DFT results

1. Ru2Ni (No. 63), cobalt incorporated on the nickel sublattice (CoNi), 1 in 12: r²SCAN a 7.910 angstrom, b-axis lattice constant 4.507 angstrom, c lattice constant 4.207 angstrom, doped-site bond distance d_avg, averaged over the 12 nearest neighbours 2.586 angstrom, volume change per atom -0.094 %
2. Si8C7Ge (No. 216): r²SCAN a 9.028 angstrom
3. Nb3MoN4 (No. 187): r²SCAN a 2.953 angstrom, c lattice constant 11.12 angstrom
4. Pd4NiCu3 (P4/mmm): r²SCAN a 4.152 angstrom, c lattice constant 6.110 angstrom
5. K2FeCuC6N6 (No. 2): PBEsol a 6.758 angstrom, b-axis lattice constant 6.954 angstrom, c lattice constant 7.011 angstrom
6. Sc2ZrGa2 (No. 127): r²SCAN a 7.638 angstrom, c lattice constant 3.435 angstrom
7. Ca5AuSi2 (No. 69): PBEsol a 10.65 angstrom, b-axis lattice constant 10.66 angstrom, c lattice constant 14.84 angstrom
8. Sr2MnGe2OS6 (P-421m): r²SCAN (remark: not the ground state) a 9.534 angstrom, c lattice constant 6.224 angstrom [expt.: a = 9.51 Å (tetragonal)]
9. Y2IrGa3 (No. 194), aluminum incorporated on the gallium sublattice (AlGa), 1 in 18: r²SCAN a 5.478 angstrom, c lattice constant 8.592 angstrom, doped-site bond distance d_avg, averaged over the 12 nearest neighbours 2.934 angstrom, volume change per atom 0.111 %
10. LiMnO4 (Cmcm): r²SCAN a 5.465 angstrom, b-axis lattice constant 8.282 angstrom, c lattice constant 6.302 angstrom [expt.: a = 5.514, b = 8.398, c = 6.359 Å (diffraction, on the paper's own axes)]
11. LaSc2BiO6 (Pmm2): HSE06 a 3.801 angstrom, b-axis lattice constant 7.807 angstrom, c lattice constant 5.079 angstrom
12. Zn3STe2 (No. 21), aluminum incorporated on the zinc sublattice (AlZn) (next to 4 Te), 1 in 12: r²SCAN a 4.220 angstrom, b-axis lattice constant 7.002 angstrom, c lattice constant 9.476 angstrom, doped-site bond distance d_avg, averaged over the 4 nearest neighbours 2.681 angstrom, volume change per atom 1.107 %
13. Li2NiO3 (No. 12), platinum incorporated on the nickel sublattice (PtNi), 1 in 8: HSE06 a 4.867 angstrom, b-axis lattice constant 8.422 angstrom, c lattice constant 4.964 angstrom, doped-site bond distance d_avg, averaged over the 6 nearest neighbours 1.989 angstrom, volume change per atom 2.321 %
14. Cu3Au-type VPt3, scandium incorporated on the platinum sublattice (Sc(Pt)), 1 in 24: PBEsol a 3.881 angstrom, doped-site bond distance d_avg, averaged over the 12 nearest neighbours 2.765 angstrom, volume change per atom 0.898 %
15. LiCd2AlSe4 (No. 82): r²SCAN a 5.892 angstrom, c lattice constant 11.84 angstrom
16. ordered Ga0.375Al0.625As (No. 25): r²SCAN a 4.014 angstrom, b-axis lattice constant 8.025 angstrom, c lattice constant 11.34 angstrom
17. Sc3Pd2NiSn3 (No. 157): r²SCAN a 7.407 angstrom, c lattice constant 3.541 angstrom
18. TbB6 (Pm-3m): PBEsol a 4.086 angstrom, calculated density 5.445 g cm⁻³, average nearest-neighbour interatomic distance 1.824 angstrom, shortest interatomic distance d_min 1.628 angstrom [expt.: a = 4.101 Å (CaB6 type), density 5.37 g/cm³ (cubic, theoretical density from lattice)]
19. Y4Au3Zn (No. 123), magnesium incorporated on the zinc sublattice (MgZn), 1 in 4: r²SCAN a 3.595 angstrom, c lattice constant 14.32 angstrom, doped-site bond distance d_avg, averaged over the 14 nearest neighbours 3.317 angstrom, volume change per atom 1.000 %
20. Co2ZrSi2 (No. 139), cadmium incorporated on the silicon sublattice (CdSi), 1 in 10: r²SCAN a 3.758 angstrom, c lattice constant 9.694 angstrom, doped-site bond distance d_avg, averaged over the 5 nearest neighbours 2.453 angstrom, volume change per atom 3.067 %
21. ordered LaP0.5As0.5 (No. 123): PBEsol a 4.275 angstrom, c lattice constant 6.043 angstrom
22. Ag12AlGa5 (No. 189): r²SCAN (remark: doubtful: the k-mesh, or the interpolation on it, may be too coarse) a 7.716 angstrom, c lattice constant 5.837 angstrom
23. B2 FeAl, zinc incorporated on the iron sublattice (ZnFe), 1 in 16: PBEsol a 2.867 angstrom, doped-site bond distance d_avg, averaged over the 8 nearest neighbours 2.567 angstrom, volume change per atom 1.159 %
24. Ga3P2As (No. 31), silicon incorporated on the arsenic sublattice (SiAs), 1 in 4: r²SCAN a 3.883 angstrom, b-axis lattice constant 11.71 angstrom, c lattice constant 5.540 angstrom, doped-site bond distance d_avg, averaged over the 4 nearest neighbours 2.382 angstrom, volume change per atom -0.275 %
25. primitive tetragonal YRh4B4, silver incorporated on the rhodium sublattice (AgRh), 6.25% Ag: r²SCAN a 5.318 angstrom, c lattice constant 7.454 angstrom, doped-site bond distance d_avg, averaged over the 5 nearest neighbours 2.348 angstrom, volume change per atom 0.848 %
26. Al3PAsSb (No. 1), germanium incorporated on the aluminum sublattice (GeAl) (site 6 of 6), 1 in 24: r²SCAN a 4.073 angstrom, b-axis lattice constant 7.081 angstrom, c lattice constant 10.79 angstrom, doped-site bond distance d_avg, averaged over the 4 nearest neighbours 2.559 angstrom, volume change per atom -0.315 %
27. Hf2MnFe3 (No. 166): PBEsol a 4.854 angstrom, c lattice constant 11.97 angstrom, calculated density 11.82 g cm⁻³, average nearest-neighbour interatomic distance 2.569 angstrom, average bond length from Fe to its 6 closest atoms 2.431 angstrom
28. BaCaGeS4 (No. 11): r²SCAN a 6.654 angstrom, b-axis lattice constant 6.760 angstrom, c lattice constant 8.395 angstrom
29. Ti2V3Cu (R-3m): r²SCAN a 4.843 angstrom, c lattice constant 12.70 angstrom, calculated density 6.028 g cm⁻³, average nearest-neighbour interatomic distance 2.579 angstrom, average bond length from Ti to its 16 closest atoms 2.940 angstrom
30. orthorhombic ZnSiN2 (Pna21): r²SCAN a 5.235 angstrom, b-axis lattice constant 6.253 angstrom, c lattice constant 5.022 angstrom [expt.: a = 5.246, b = 6.28, c = 5.022 Å (powder XRD, on the paper's own axes)]
31. CoGe2 (No. 12): r²SCAN a 8.319 angstrom, b-axis lattice constant 3.394 angstrom, c lattice constant 7.017 angstrom, calculated density 7.923 g cm⁻³, average nearest-neighbour interatomic distance 2.394 angstrom, lattice angle β of the conventional cell 120.2 deg [expt.: CoGe2 (face-centered orthorhombic): density 7.5 g/cm³]
32. Fe4CoPt2Ni (No. 99): r²SCAN a 2.733 angstrom, c lattice constant 13.61 angstrom, calculated density 11.94 g cm⁻³, average nearest-neighbour interatomic distance 2.543 angstrom, shortest interatomic distance d_min 2.422 angstrom